Calculated properties

## Ta2O5 (tantalum(V) oxide) (space group I4/mmm, #139), at a pressure of 5 GPa
DFT (PBE) results
volume: 18.6 Å³ per atom
experiment: Ta2O5 (Pmmm) at ambient pressure: volume 12.73 Å³/atom (diffraction)